{"formula": "RuPtZnAl (110) surface", "sg": "F-43m, #216", "case": "d_slab = 12.7 Å", "xc": "DFT (PBEsol)", "remark": "doubtful", "N(E) within ~0.2 eV of EF [states/eV per atom]": 0.543}
{"formula": "BaMgPdAl (11-20) surface", "sg": "R3m, #160", "case": "d_slab = 4.5 Å", "xc": "DFT (PBEsol)", "N(E) within ~0.2 eV of EF [states/eV per atom]": 1.052}
{"formula": "YInSnBr₆ (11-20) surface", "sg": "P312, #149", "case": "d_slab = 7.4 Å", "xc": "DFT (PBEsol)", "surface energy σ [J/m^2]": 0.17}
{"formula": "RbSb", "sg": "P2₁2₁2₁, #19", "xc": "optB86b-vdW", "calculated smallest direct gap [eV]": 0.566, "measured": "band gap = 0.88 eV"}
{"formula": "Nb₄IrPd₃Si₄", "sg": "Pm, #6", "case": "Ge(Si) (site 4 of 4), substituted fraction x = 1/8", "xc": "r2SCAN+SOC", "N(E) within ~0.4 eV of EF [states/eV per atom]": 0.500}
{"formula": "In4GaAs5", "sg": "I-4", "case": "(100) surface, 14.2 Å film", "xc": "PBEsol+D3", "ionisation energy [eV]": 4.63}
{"formula": "Sr₂CaAu (010) surface", "sg": "Pnma, #62", "case": "d_slab = 10.3 Å", "xc": "MS-PBEl", "remark": "doubtful: it includes the strain energy of another functional's geometry", "surface energy σ [J/m^2]": 0.40}
{"formula": "Ca₂NH (calcium nitride hydride)", "sg": "R-3m, #166", "case": "(11-20)-oriented surface, d_slab = 14.1 Å", "xc": "DFT-LDA", "remark": "doubtful: it includes the strain energy of another functional's geometry", "surface energy σ [J/m^2]": 1.29}
{"formula": "monoclinic V₆C₅", "sg": "C2/m, #12", "case": "Va(V) (q = 0) (site 2 of 2), simulation box of 33 atoms", "xc": "r2SCAN meta-GGA", "N(E) within ~0.4 eV of EF [states/eV per atom]": 0.426}
{"formula": "CoPt2Ni3", "sg": "P-3m1", "case": "(10-10) surface, 6.8 Å film", "xc": "HSE06 hybrid DFT", "remark": "doubtful: the run may have ended in a false, metastable or unconverged electronic or spin state", "maximum atom-resolved spin moment [Bohr magnetons]": 2.421}
{"formula": "Ti₃Nb₂W₂N₇", "sg": "P3m1, #156", "case": "Ta(Nb) (site 1 of 2), 25% Ta doping", "xc": "r2SCAN+SOC", "N(E) within ~0.4 eV of EF [states/eV per atom]": 0.352}
{"formula": "Sc₂SbTe (11-20) surface", "sg": "R-3m, #166", "case": "d_slab = 8.2 Å", "xc": "PET-MAD-S 1.6 (machine-learned potential)", "surface energy σ [J/m^2]": 0.92}
{"formula": "Ba₃NiO₄", "sg": "R-3c, #167", "case": "S(O) (next to 6 Ba), substituted fraction x = 1/16", "xc": "mBEEF", "remark": "doubtful: it includes the strain energy of another functional's geometry", "substitution energy [eV]": 1.42}
{"formula": "K₂PtSe₂", "sg": "C2/m, #12", "xc": "r2SCAN meta-GGA", "remark": "doubtful", "electron band mass [m₀]": 0.52}
{"formula": "In₆Al₂P₇Sb", "sg": "R3m, #160", "case": "Va(In) (q = 0) (site 6 of 6), simulation box of 48 atoms", "xc": "LC-ωPBE", "remark": "doubtful: the run may have ended in a false, metastable or unconverged electronic or spin state", "calculated energy of the lowest unoccupied state relative to the highest occupied state [eV]": 0.000, "M_tot per cell [Bohr magnetons]": 1, "maximum atom-resolved spin moment [Bohr magnetons]": 0.570}
{"formula": "Ta₆W₅Mo (010) surface", "sg": "Immm, #71", "case": "d_slab = 13.6 Å", "xc": "r2SCAN meta-GGA", "calculated Eg [eV]": 0.00}
{"formula": "KNaCu₂Te₂", "sg": "P-3m1, #164", "xc": "r2SCAN meta-GGA", "unit cell dimension a [Å]": 4.415, "unit-cell parameter c [Å]": 9.287}
{"formula": "AuCu", "sg": "Pmma, #51", "case": "Au(Cu) (q = 0), simulation box of 32 atoms", "xc": "DFT (PBEsol)", "N(E) within ~0.4 eV of EF [states/eV per atom]": 0.282}
{"formula": "BaLaSi₂", "sg": "Cmcm, #63", "xc": "DFT (PBEsol)", "N(E) within ~0.2 eV of EF [states/eV per atom]": 0.704}
{"formula": "Lu2Sc4Al2N", "sg": "I4/mmm", "xc": "DFT (PBEsol)", "B0 [GPa]": 80}
{"formula": "Cs₂U₂O₇ (cesium diuranate)", "sg": "C2/m, #12", "case": "Va(O) (q = 0) (4-fold site), simulation box of 33 atoms", "xc": "DFT (PBEsol)", "average nearest-neighbor outward relaxation at the defect site [Å]": 0.207, "maximum host-atom displacement [Å]": 0.409}
{"formula": "Be₂SeTe", "sg": "I-42d, #122", "case": "Bi(Te), substituted fraction x = 1/16", "xc": "DFT (PBEsol)", "substitution energy [eV]": 2.63}
{"formula": "Bi₂Sb₂S₃Te₃", "case": "two-dimensional crystal", "xc": "SCAN+rVV10", "CBM depth below vacuum [eV]": 4.92}
{"formula": "V2TaMoS8", "sg": "Imm2", "xc": "DFT-LDA", "remark": "doubtful: the average over energy may be far from the value at the Fermi level itself, and can even change the other way", "N(E) within ~0.4 eV of EF [states/eV per atom]": 0.555}
{"formula": "CdNiF₄", "sg": "Cmmm, #65", "xc": "HSE06 hybrid DFT", "unit cell dimension a [Å]": 6.964, "cell parameter along the b axis [Å]": 7.018, "unit-cell parameter c [Å]": 3.270, "ρ_calc [g/cm³]": 5.136, "mean nearest-neighbour distance [Å]": 2.051, "closest atom–atom distance [Å]": 1.988}
{"formula": "Ti₂C (dititanium carbide)", "sg": "I4₁/amd, #141", "case": "Cu(Ti), substituted fraction x = 1/16", "xc": "DFT (PBEsol)", "substitution energy [eV]": 2.84}
{"formula": "LaCo₂As₂", "sg": "I4/mmm, #139", "xc": "optB86b-vdW", "magnetic moment [μB/atom]": 0.33, "measured": "net moment = 0.176 μB/atom (with 1.98 Co atoms per formula unit, at 10 K, from the magnetisation in a field, on a polycrystal)"}
{"formula": "CaTi₄O₈", "sg": "R-3m, #166", "case": "N(O) (site 2 of 2), 3.12% N doping", "xc": "MS-B86bl", "N(E) within ~0.4 eV of EF [states/eV per atom]": 0.445}
{"formula": "SnGe₅Te₆", "sg": "Cm, #8", "case": "Sn(Te) (q = 0) (site 5 of 6), 36-atom supercell, elemental reference states", "xc": "r2SCAN-L", "remark": "doubtful: it includes the strain energy of another functional's geometry", "energy of formation [eV]": 1.37}
{"formula": "HgZn₃Se₃Te", "sg": "P3m1, #156", "case": "Bi(Te), substituted fraction x = 1/4", "xc": "r2SCAN meta-GGA", "unit cell dimension a [Å]": 4.111, "unit-cell parameter c [Å]": 14.02, "⟨d⟩ from the doped site to its 4 NNs [Å]": 2.767, "lattice volume change on a per-atom basis [%]": -0.193}
{"formula": "BeHg3S4", "sg": "Cm", "case": "neutral Hg vacancy (site 2 of 3), 32-atom cell, from the pure elements", "xc": "PET-OMat-S+D3(BJ) (machine-learned potential)", "energy of formation [eV]": 1.94}
{"formula": "IrRh", "sg": "Pmmn, #59", "xc": "MS0", "remark": "doubtful", "mean carrier speed at the Fermi energy [10⁵ m/s]": 4.788}